Computed values

crystal & symmetry & case & functional & remark & result & experiment \\
\hline
L21 GaFe$_2$V & - & point defect $\mathrm{Zn_{Ga}}$, site fraction 1/8 & DFT (r2SCAN) & - & theoretical gap between the highest occupied and lowest unoccupied levels 0.000 eV & - \\
trigonal HfSeTe & P3m1 & point defect $\mathrm{Bi_{Se}}$ (site 1 of 4), site fraction 1/16 & r²SCAN+D3(BJ) & - & average DOS within approximately ±0.4 eV of the Fermi level 0.198 states/eV per atom & - \\
orthorhombic Al$_3$Ag$_5$Sr$_2$ & C222 & point defect $\mathrm{Li_{Ag}}$ (site 4 of 4), site fraction 1/15 & DFT (r2SCAN) & - & substitution energy E$_{sub}$ 0.20 eV & - \\
orthorhombic ZnCd$_5$S$_4$Se$_2$ & Pmm2 & point defect $\mathrm{V_{Cd}}^{0}$ (next to 3 S and 1 Se), supercell size: 24 atoms & DFT (r2SCAN) & - & average nearest-neighbor outward relaxation at the defect site -0.081 angstrom; largest displacement magnitude among host-lattice atoms 0.133 angstrom & - \\
tetragonal CuPt$_4$Ca$_2$Ge$_3$ & P$\bar{4}$m2 & point defect $\mathrm{V_{Pt}}^{0}$ (site 3 of 3), supercell size: 30 atoms & DFT (PBEsol) & - & average DOS within approximately ±0.4 eV of the Fermi level 0.476 states/eV per atom & - \\
monoclinic Sc$_2$Se$_3$ (scandium sesquiselenide) & P2$_1$/m & - & r²SCAN+D3(BJ)-ATM & doubtful & electron effective mass 0.79 m_0 & - \\
tetragonal AgAlO$_2$ (silver aluminum oxide) & I$\bar{4}$2d & (110) surface plane, 7.0 Å thick layer & r²SCAN+D3(BJ) & - & theoretical bandgap 1.72 eV & AgAlO2 (Pna21): optical gap 2.8 eV (give or take 0.1, at an unstated temperature, by diffuse reflectance, on a powder) \\
rhombohedral AlRh$_3$Ca$_2$ & R$\bar{3}$m & point defect $\mathrm{Zn_{Al}}$, site fraction 1/4 & hybrid DFT (HSE06) & - & average DOS within approximately ±0.4 eV of the Fermi level 0.394 states/eV per atom & - \\
tetragonal AlWTi$_2$ & P4/mmm & point defect $\mathrm{Ga_{Al}}$, site fraction 1/8 & DFT (PBEsol) & - & average DOS within approximately ±0.4 eV of the Fermi level 0.659 states/eV per atom & - \\
tetragonal FeInCu$_2$Se$_4$ & I$\bar{4}$2m & point defect $\mathrm{Cd_{Cu}}$, site fraction 1/8 & mTASK & - & average DOS within approximately ±0.4 eV of the Fermi level 0.279 states/eV per atom; spin polarisation near the Fermi level -29.84 %; net μ$_{spin}$ per cell 18.66 μ_B; largest local spin magnetic moment μ$_{spin}$ 3.810 μ_B & - \\
hexagonal AlZn$_4$Pt$_2$Si (11$\bar{2}$0) & P$\bar{6}$m2 & 8.4 Å thick layer & EV93 & - & workfunction 4.12 eV & - \\
Hg4ZnSe2Te3 & Imm2 & (100) surface, 6.6 Å film & PBEsol+D3 & - & electron affinity 3.95 eV & - \\
IrBiO4 & P21/c & - & hybrid DFT (HSE06) & doubtful: it includes the strain energy of another functional's geometry & formation enthalpy -0.75 eV per atom & - \\
trigonal Y$_2$MgS$_3$ (10$\bar{1}$0) & P$\bar{3}$m1 & 9.8 Å thick layer & DFT (PBEsol) & doubtful & average DOS within approximately ±0.2 eV of the Fermi level 0.473 states/eV per atom & - \\
tetragonal Ga$_2$Co$_4$Nb$_4$SbAs & I$\bar{4}$ & - & hybrid DFT (HSE06) & - & ΔH$_{mix}$ relative to Nb$_2$Co$_2$GaSb (I$\bar{4}$2d) and Nb$_2$Co$_2$GaAs (I$\bar{4}$2d) 9.648 meV atom⁻¹ & - \\
rhombohedral Zn$_2$Cd$_2$MgSe$_5$ & R3m & point defect $\mathrm{V_{Cd}}^{0}$ (site 1 of 2), 40-atom cell, μ$_i$ = μ$_i$(pure element) & DFT (PBEsol) & - & formation energy 3.06 eV & - \\
tetragonal Ga$_2$AsBi (110) & I$\bar{4}$2d & 14.9 Å thick layer & hybrid DFT (HSE06) & - & theoretical bandgap 0.79 eV & - \\
rhombohedral Al$_2$Zn$_3$Se$_6$ & R3 & point defect $\mathrm{I_{Se}}$ (site 1 of 4), site fraction 1/24 & hybrid DFT (HSE06) & - & theoretical largest eigenvalue gap in the neighborhood of the Fermi level 2.826 eV; theoretical gap between the highest occupied and lowest unoccupied levels 0.000 eV & - \\
rhombohedral Ag$_6$Pt$_7$ (10$\bar{1}$1) & R$\bar{3}$m & 4.5 Å thick layer & PET-OMat-S (machine-learned potential) & - & surface energy σ 1.28 J/m2 & - \\
trigonal Sn$_2$MgCa$_2$BaO$_8$ & P$\bar{3}$ & - & DFT (PBEsol) & - & electron effective mass 0.37 m_0 & - \\
HfIr6Si4 & P-6m2 & - & DFT (PBEsol) & - & average DOS within approximately ±0.4 eV of the Fermi level 0.379 states/eV per atom & - \\
rhombohedral Zn$_4$Cd$_3$S$_3$Te$_4$ & R3m & point defect $\mathrm{Bi_{S}}$ (site 2 of 3), site fraction 1/9 & hybrid DFT (HSE06) & doubtful: the run may have ended in a false, metastable or unconverged electronic or spin state & theoretical largest eigenvalue gap in the neighborhood of the Fermi level 0.801 eV; net μ$_{spin}$ per cell 0.000 μ_B; largest local spin magnetic moment μ$_{spin}$ 0.042 μ_B & - \\
AgInTe2 & I-42d & Sb substituting for Ag, 1 in 8 & hybrid DFT (HSE06) & - & substitution energy E$_{sub}$ 3.24 eV & - \\
tetragonal Cd$_7$MgTe$_8$ & I$\bar{4}$2m & point defect $\mathrm{Al_{Cd}}$ (site 3 of 3), site fraction 1/14 & hybrid DFT (HSE06) & doubtful: it includes the strain energy of another functional's geometry & substitution energy E$_{sub}$ 1.40 eV & - \\